Computed values

compound; space group; system; measured; theory; result
Fe2CoGe; F-43m; -1% biaxial strain in the (110) plane; -; DFT (r2SCAN); calculated bandgap energy 0.00 eV
InPO; C2/m; -; -; r2SCAN+D3(BJ); E_f -0.82 eV per atom
Al1 Ir6 Zr1; P4/mmm, no. 123; +2% [001] uniaxial strain, lateral dimensions fixed; -; BLYP; calculated bandgap energy 0.00 eV
F6 Mo1; P-31m, no. 162; -; -; B1WC; calculated bandgap energy 5.63 eV
Fe3 Sn3 V2; Pmmm, no. 47; -; -; DFT (r2SCAN); "density of states within about 0.2 eV of the Fermi energy 0.560 states/eV per atom; spin polarization ratio near the Fermi energy -19.36 %; max. atomic spin moment m_s 2.657 μB"
Au1 C1 Ni3; Pm-3m, no. 221; cell parameters taken from Ni3AuO; -; hybrid DFT (HSE06); magnetization M 0.21 μB/atom
Mo2 Si2 V1; P4/mbm, no. 127; (001)-plane biaxial strain: +2.4%; -; TM; density of states within about 0.2 eV of the Fermi energy 0.844 states/eV per atom
PbHgSi2P4; I-4; -; -; DFT (PBEsol); density of states within about 0.2 eV of the Fermi energy 0.192 states/eV per atom
C3H3BrO2; Cmc21; at 1 GPa; C3H3BrO2 (Cmc21) at ambient pressure: volume = 12.60 Å³/atom (291 K, diffraction); rVV10; mean atomic volume 11.0 A^3/atom
Co4 Ru1 Zr1; F-43m, no. 216; -; -; PBEsol+DMFT; "largest long-lived d-shell local moment in the paramagnetic state 0.554 μB; max. instantaneous d moment 1.561 μB; quasiparticle mass enhancement 1.743"
B1 Ni2; I4/mcm, no. 140; +2.25% shear deformation between [001] and [100]; -; DFT (r2SCAN); "density of states within about 0.2 eV of the Fermi energy 0.584 states/eV per atom; ΔE vs. the undeformed cell 1.312 meV/atom; shearing stress 2.213 GPa"
Pb1 Rh2 Sn3; Fmm2, no. 42; -; -; PET-OMat-S (machine-learned potential); bulk elastic modulus 99 GPa
Ir1 P1 Te1; P2_1/c, no. 14; -; -; PET-MAD-S 1.6 (machine-learned potential); bulk elastic modulus 139 GPa
FeIn3; P42/mnm; on the lattice of RuIn3; -; DFT (PBEsol); "density of states within about 0.4 eV of the Fermi energy 0.642 states/eV per atom; spin polarization ratio near the Fermi energy -24.37 %; max. atomic spin moment m_s 1.356 μB"
Al2 In1 Po4 Tl1; I422, no. 97; -; -; PET-MAD-S 1.6 (machine-learned potential); mean atomic volume 34.5 A^3/atom
Fe3PtNi2; Cmmm; -; -; EAM (force field); mean atomic volume 11.5 A^3/atom